Formula; Space group; Case; observed; Functional; Volume [Å³/atom]
wurtzite GaAs; P63mc; -3% biaxial strain in the (0001) plane; unstrained GaAs (F-43m): volume 22.59 Å³/atom (diffraction); Tersoff (force field); 21.7